First-principles data

compound & symmetry & case & theory & remark & result & expt. \\
\hline
3R-NbS2 & R3m & - & r2SCAN+D4 & - & largest atomic moment 0.44 μB; magnetisation 0.00 T; lead of parallel spins over the best other order -8 meV per magnetic atom & - \\
InNi$_{2}$Nd$_{2}$ & I4$_{1}$/amd, No. 141 & - & r2SCAN meta-GGA & - & density 7.85 g/cm³; energy above competing phases 5 meV/atom; states at Fermi level 0.65 per eV per atom & - \\
Sr$_{2}$SiO$_{4}$ & Pnma, No. 62 & - & a search for surface states (r2SCAN) & may differ on a face or cut of like energy & theoretical part of the gap that surface states fill 1.05 eV; theoretical reach of filled surface states into the gap 0.42 eV; theoretical reach of empty surface states into the gap 0.63 eV & - \\
hexagonal Ni2In & P63/mmc & (0001) surface, no spin & r2SCAN meta-GGA & - & work function 4.25 eV & - \\
MoInSr$_{2}$O$_{5}$N & Cmc2$_{1}$, No. 36 & (110) slab & r2SCAN meta-GGA & - & ionization energy 5.17 eV & - \\
orthorhombic CrB & - & - & r2SCAN meta-GGA & - & bulk modulus 284 GPa & bulk modulus 269 GPa (powder, X-ray diffraction under hydrostatic compression) \\
BeLaBaO$_{3}$F & P$\bar{6}$m2, No. 187 & - & r2SCAN+rVV10 & - & volume 16.1 Å³ per atom & - \\
Hf3ZrO8 & P-1 & - & r2SCAN+rVV10 & - & shear modulus 102 GPa; Young's modulus 258 GPa & - \\